Simulation summary

MoTi2CN2 (Imm2), on the lattice of Ti2HfCN2 by PBEsol -> average nearest-neighbor distance 2.136 Å, average nearest-neighbor distance at the 6-coordinate Mo site 2.203 Å
schuetteite (Hg3SO6) (P3121), -1.2% biaxial strain in the (0001) plane by rev-vdW-DF2 -> hole conductivity effective mass (directional harmonic mean) 1.583 mₑ, strain energy 2.463 meV per atom, avg. in-plane stress (+ = tension) -2.020 GPa
vacancy-ordered double perovskite SnCs2Cl6 (Fm-3m), -1% biaxial strain in the (001) plane by PET-OMAD-S+D3(BJ) (machine-learned potential) (remark: without LO-TO splitting) -> top zone-centre optical mode 302 cm^-1 [experiment: unstrained SnCs2Cl6 (vacancy-ordered double perovskite, Fm-3m): highest zone-centre phonon 308 cm⁻¹ (powder, Raman spectroscopy)]
β-AlCo, on the lattice of CoFe by CHGNet 0.3.0 (machine-learned potential) -> polycrystalline P-wave velocity 6.670 km/s, polycrystalline transverse sound velocity 3.213 km/s, Debye temperature derived from elastic moduli 477.9 K [experiment: unstrained AlCo (Pm-3m): Debye temperature 630 K (calorimetric, adiabatic low-temperature calorimetry)]
K2LiVS4 (Fddd), -2% biaxial strain in the (001) plane by r2SCAN+rVV10 -> hole conductivity effective mass (directional harmonic mean) 1.645 mₑ
Ti3Ge (Pm-3n) by PET-OMat-S (machine-learned potential) -> cell volume per atom 16.1 A^3/atom
ZrMoS4 (Cmmm), at 1 GPa by r2SCAN -> cell length a 8.473 Å, lattice constant b 8.554 Å, c lattice constant 3.442 Å, crystallographic density D_x 4.198 g/cm^3, average nearest-neighbor distance 2.424 Å, minimum distance from Mo to its nearest neighbors 2.391 Å
PbHfBa2O6 (P4/mmm), +2.4% uniaxial strain along [001] by r2SCAN (remark: doubtful) -> hole conductivity effective mass (directional harmonic mean) 0.848 mₑ
AlGaB2N4 (P-42m) by LDA -> E_form -1.13 eV per atom
Sn2Ru3La (P6/mmm) by WC -> magnetic moment per atom 0.14 μ_B/atom
ordered Cd0.5Hg0.5Se (P-4m2) by PBE (remark: doubtful) -> shear modulus (VRH average) 13.92 GPa, E_Hill 37.77 GPa, C11 67.26 GPa, C12 26.19 GPa, C13 38.70 GPa, C33 54.08 GPa
CuAu-I ordered InGaAs2 (P-4m2) by PBE (remark: doubtful) -> Debye temperature derived from elastic moduli 261.9 K